crystal; space group; theory; calculated band gap [eV]; measured
BaLu₂O₄; Pnma; r2SCAN0; 5.8; -
ordered Ga₀.₂₅Al₀.₇₅N; Pm; DD-RSH-CAM with spin-orbit coupling; 5.7; Ga0.25Al0.75N (alloy, wurtzite, P63mc): band gap = 5.25 eV (film, 300 K, deep-UV photoluminescence)
zinc-blende GeSi; F-43m; G0W0 with spin-orbit coupling; 1.2; Si0.5Ge0.5 (alloy, amorphous): optical gap = 1.43 eV (film, hydrogenated a-Si,Ge:H, about 50 at.% Ge, magnetron sputtered, Tauc plot)
ZnBeTe2; P-4m2; HSEsol; 2.4; -
RbAgO; I4/mmm; r2SCAN; 1.8; -
Ag2HgSiS4; I-42m; r2SCAN; 0.8; -
Ga₂Ti₂O₇; P2₁/c; HSE06; 5.0; -
Ag₃Se₄Cl; C2; HSEsol; 0.0; -